lanthanum silver oxysulfide (LaAgOS) (P4/nmm)
functional: PBE
theoretical energy gap: 1.33 eV

ordered Al0.4Ga0.6P (I-4m2)
functional: LDA
theoretical energy gap: 1.44 eV

Cd3SSeTe (Cm), (010) face, d_slab = 4.4 Å
functional: PBE
theoretical energy gap: 2.00 eV

β-zinc diphosphide (P21/c), (001) face, d_slab = 11.2 Å
functional: PBE
theoretical energy gap: 0.35 eV
experiment: bulk ZnP2 (black modification (type 2), P21/c): band gap = 1.6 eV (single crystal, 2 K, from D exciton series, E perpendicular to c)

γ-triphosphorus pentanitride (Imm2), (100) face, d_slab = 3.9 Å
functional: HSE06
theoretical energy gap: 0.53 eV
experiment: P3N5 (amorphous): optical gap = 5.1 eV (film, approximate value)

IrCu (P4/mmm), (110) face, d_slab = 15.0 Å
functional: PBEsol
theoretical energy gap: 0.00 eV

TiMoC (P3m1), (11-20) surface, 4.5 Å film
functional: PBEsol
theoretical energy gap: 0.00 eV

w-BN (P63mc)
functional: r²SCAN
theoretical energy gap: 5.74 eV
experiment: BN (hexagonal, P63/mmc): band gap = 5.95 eV (single crystal, direct)

2H-SiC (P63mc), (10-10) surface, 5.4 Å film, hydrogen-capped
functional: HSE06@PBE
theoretical energy gap: 4.47 eV
experiment: bulk SiC (2H, P63mc): band gap = 3.3 eV (indirect)

WZ gallium arsenide, (11-20) face, d_slab = 6.1 Å
functional: HSE06@PBE
theoretical energy gap: 1.49 eV
experiment: bulk GaAs (phase not stated): band gap = 1.43 eV (near room temperature)

SnSiO4 (Cmmm)
functional: HSE06@PBE
theoretical energy gap: 3.66 eV

2H-tungsten disulfide, two-dimensional crystal, number of layers: 3
functional: vdW-DF2
theoretical energy gap: 1.01 eV
experiment: WS2 (P63/mmc): optical gap = 1.98 eV (nanostructure, 1 layer, room-temperature photoluminescence)

Li3AlGa2S3Se3 (Cm), (010) face, d_slab = 16.5 Å
functional: LDA
theoretical energy gap: 1.06 eV

Pb6S3SeTe2 (P2/m), (110) face, d_slab = 3.8 Å
functional: PBE0@PBE
theoretical energy gap: 1.68 eV

CuPt-ordered In0.5Ga0.5As (R3m), (11-20) face, d_slab = 6.3 Å
functional: HSEsol
theoretical energy gap: 0.92 eV
experiment: In0.5Ga0.5As (alloy, F-43m): band gap = 0.72 eV (polycrystal, 300 K, direct, n = 5e16 to 2.5e18 cm-3, photoconductivity)

AuCd (R-3m)
functional: optB88-vdW
theoretical energy gap: 0.00 eV